## monoclinic GaIn2N3 (No. 12), neutral vacancy on the In sublattice, biaxially strained by +2.25% in the (10-10) plane ({211} in cubic notation), cell of 24 atoms
GGA-PBEsol results
remark: doubtful: the cells may differ in a second way, such as a distortion that only some of them made, so their differences needn't come from the stated change
computed widest band gap in the vicinity of the Fermi level: 0.476 eV

## alpha-cristobalite-like CO2 (No. 92)
DFT-LDA results
computed widest band gap in the vicinity of the Fermi level: 6.433 eV
computed occupied-unoccupied gap: 6.433 eV

## rhombohedral Mg3O5Zn2 (No. 166), N-for-O substitution (site 3 of 3), 1 out of 20
r²SCAN+D3(BJ) results
computed widest band gap in the vicinity of the Fermi level: 2.704 eV
computed occupied-unoccupied gap: 0.000 eV

## rhombohedral MgO3Zn2 (No. 146), Cl-for-O substitution (site 3 of 4), 16.7% Cl doping
WC results
computed widest band gap in the vicinity of the Fermi level: 1.482 eV
computed occupied-unoccupied gap: 0.000 eV
measured: MgO3Zn2 (alloy, P63mc): band gap 3.99 eV (film, optical transmission)

## MgTaNbO6 (P-421m)
GGA-PBE results
computed widest band gap in the vicinity of the Fermi level: 2.354 eV
computed occupied-unoccupied gap: 2.354 eV

## B-O5Ta2, neutral native O interstitial, cell size N_atoms = 28
r²SCANh results
computed widest band gap in the vicinity of the Fermi level: 4.178 eV
computed occupied-unoccupied gap: 4.178 eV
measured: undoped O5Ta2 (phase not stated): band gap 4.0 eV

## monoclinic HfO5W (No. 5), neutral vacancy on the O sublattice (next to 2 W), cell size N_atoms = 28
HSE06 hybrid DFT results
computed widest band gap in the vicinity of the Fermi level: 1.972 eV
computed occupied-unoccupied gap: 1.220 eV
total spin magnetic moment of the cell: 2 Bohr magnetons
largest atomic spin magnetic moment: 0.844 Bohr magnetons

## rhombohedral AlInO3 (No. 161), Pb-for-In substitution, 1 out of 8
GGA-PBEsol results
computed widest band gap in the vicinity of the Fermi level: 1.069 eV
computed occupied-unoccupied gap: 0.000 eV

## GeSi5N8 (Pm), C substituting for N (site 1 of 8), 1 in 24
HSE06@PBE results
computed widest band gap in the vicinity of the Fermi level: 2.662 eV
computed occupied-unoccupied gap: 2.295 eV
total spin magnetic moment of the cell: 1 Bohr magnetons
largest atomic spin magnetic moment: 0.225 Bohr magnetons

## GaAlPAs (Pmm2)
HSE06@PBE results
computed widest band gap in the vicinity of the Fermi level: 1.893 eV
computed occupied-unoccupied gap: 1.893 eV

## rhombohedral GaIn3O6 (No. 146), Si-for-In substitution (site 2 of 3), 1 out of 12
GGA-PBEsol results
computed widest band gap in the vicinity of the Fermi level: 1.213 eV
computed occupied-unoccupied gap: 0.000 eV

## trigonal CdSSeZn (No. 156)
GGA-PBE results
computed widest band gap in the vicinity of the Fermi level: 0.670 eV
computed occupied-unoccupied gap: 0.670 eV
measured: Cd0.5Zn0.5S0.5Se0.5 (wurtzite, P63mc): band gap 2.45 eV (film, 300 K, optical transmission)